DFT results

MS1 predicts that ZrPo (P6$_{3}$/mmc) (ε_[1$\bar{1}$00] = +1%, uniaxial) has an average volume per atom of 25.5 Å3/atom. In the lab, unstrained ZrPo (P63/mmc) shows a volume of 24.30 Å³/atom (diffraction).
GGA-PBEsol predicts that Y$_{3}$Ta$_{2}$N$_{5}$O$_{2}$ (I4/mmm) (under an applied pressure of 5 GPa) has an average volume per atom of 12.8 Å3/atom.
rev-vdW-DF2 gives W$_{2}$TaSe$_{6}$ (Cm) an average volume per atom of 20.9 Å3/atom.
r²SCAN gives B20 RuGe (P213) (-0.75% uniaxial strain along [001]) an average volume per atom of 14.3 Å3/atom.